r2SCAN+U predicts that CrCaTeO<sub>6</sub> (Cc, no. 9) has a formation enthalpy of -2.08 eV per atom.
DFT (r2SCAN) gives Ta<sub>4</sub>GeC<sub>2</sub> (Cmcm, no. 63) a formation enthalpy of -0.55 eV per atom.
HSEsol gives SnHgAg<sub>2</sub>TeS<sub>3</sub> (Cm, no. 8) a formation enthalpy of -0.28 eV per atom.
r2SCAN+rVV10 predicts that AuInTe<sub>2</sub> (gold indium telluride) (R-3m, no. 166) has a formation enthalpy of -0.19 eV per atom.
r2SCAN+rVV10 predicts that wurtzite magnesium telluride has a formation enthalpy of -1.03 eV per atom. Experiment gives MgTe (P63mc) a formation enthalpy of -208 kJ/mol (powder, tabulated experimental enthalpy).
DFT (r2SCAN) predicts that V6SiAs (Pm-3) has a formation enthalpy of -0.53 eV per atom.
r2SCAN+rVV10 predicts that LaSnO (lanthanum tin oxide) (P4/nmm, no. 129) has a formation enthalpy of -2.35 eV per atom.
DFT (r2SCAN) gives TbCu2In (Fm-3m) a formation enthalpy of -0.38 eV per atom.
DFT (r2SCAN) gives Si<sub>2</sub>Se (Cmcm, no. 63) a formation enthalpy of -0.20 eV per atom.
r2SCAN0 gives double perovskite barium lutetium tantalate a formation enthalpy of -3.53 eV per atom.
DFT (r2SCAN) predicts that the Ta-W compound Ta<sub>4</sub>W<sub>3</sub> (I4/mmm, no. 139) has a formation enthalpy of -0.07 eV per atom.
DFT (r2SCAN) predicts that the La-Co-Ni compound LaCoNi<sub>4</sub> (Cmmm, no. 65) has a formation enthalpy of -0.17 eV per atom. In the lab, LaCoNi4 (CaCu5 type, P6/mmm) shows a formation enthalpy of -147.3 kJ/mol, or -0.2544 eV/atom (298 K).
hybrid DFT (HSE06) gives Cu<sub>4</sub>Mo<sub>5</sub>O<sub>17</sub> (copper molybdenum oxide) (P-1, no. 2) a formation enthalpy of -1.54 eV per atom.
DFT (r2SCAN) predicts that Mg<sub>3</sub>Ga<sub>2</sub>S<sub>6</sub> (magnesium gallium sulfide) (R3, no. 146) has a formation enthalpy of -1.25 eV per atom.
rev-vdW-DF2 predicts that zirconium triselenide (P2<sub>1</sub>/m, no. 11) has a formation enthalpy of -1.09 eV per atom.
DFT (r2SCAN) gives burnt lime a formation enthalpy of -3.23 eV per atom. Measurements on it find a formation enthalpy of -635.5 kJ/mol (298.15 K).
hybrid DFT (HSE06) gives YGa<sub>3</sub>N<sub>4</sub> (yttrium gallium nitride) (Cm, no. 8) a formation enthalpy of -0.66 eV per atom.
DFT (r2SCAN) gives the Hf-Cu-Pb compound Hf<sub>5</sub>CuPb<sub>3</sub> (P6<sub>3</sub>/mcm, no. 193) a formation enthalpy of -0.18 eV per atom.
r2SCAN+rVV10 predicts that Nd<sub>3</sub>TaO<sub>7</sub> (neodymium tantalum oxide) (Cmcm, no. 63) has a formation enthalpy of -3.64 eV per atom.
DFT (r2SCAN) predicts that K<sub>4</sub>OsO<sub>5</sub> (potassium osmium oxide) (C2, no. 5) has a formation enthalpy of -1.55 eV per atom.
DFT (r2SCAN) predicts that Gd<sub>3</sub>BiO<sub>3</sub> (gadolinium bismuth oxide) (C2/m, no. 12) has a formation enthalpy of -2.96 eV per atom.
r2SCAN+rVV10 gives La<sub>3</sub>In<sub>4</sub>Ge (lanthanum indium germanide) (I4/mcm, no. 140) a formation enthalpy of -0.74 eV per atom.
hybrid DFT (HSE06) predicts that Ca2PF (Pnma) has a formation enthalpy of -2.30 eV per atom.
HSE06+D3 gives chalcopyrite zinc silicon diarsenide (I-42d, no. 122) a formation enthalpy of -0.24 eV per atom. Experimentally, it has a formation enthalpy of -92.9 kJ/mol, or -0.241 eV/atom.
DFT (r2SCAN) predicts that the Rb-Ag-Zn compound Rb<sub>2</sub>Ag<sub>2</sub>Zn (Immm, no. 71) has a formation enthalpy of 0.08 eV per atom.
DFT (PBEsol) predicts that γ-Nb<sub>4</sub>N<sub>3</sub> (I4/mmm, no. 139) has a formation enthalpy of -1.17 eV per atom.
DFT (r2SCAN) predicts that rhombohedral dibismuth tritelluride has a formation enthalpy of -0.27 eV per atom. When Bi2Te3 (R-3m) is measured, the formation enthalpy is -77.38 kJ/mol (273 K, metal solution calorimetry).
r2SCAN+U+rVV10 gives TiSiO<sub>3</sub> (C2/m, no. 12) a formation enthalpy of -2.89 eV per atom.
hybrid DFT (HSE06) predicts that Nb<sub>2</sub>SrSb<sub>2</sub>O<sub>9</sub> (I4/mmm, no. 139) has a formation enthalpy of -2.21 eV per atom.
HSE06+D3 predicts that PbGe<sub>2</sub>I<sub>6</sub> (R-3m, no. 166) has a formation enthalpy of -0.43 eV per atom.
DFT (r2SCAN) predicts that scheelite-type CaMoO4 (I41/a) has a formation enthalpy of -2.76 eV per atom. Measurements on CaMoO4 (I41/a) find a formation enthalpy of -1546 kJ/mol (tetragonal, 298 K).
r2SCAN+rVV10 gives Ga2Al2SnSb2Se (Fmm2) a formation enthalpy of -0.24 eV per atom.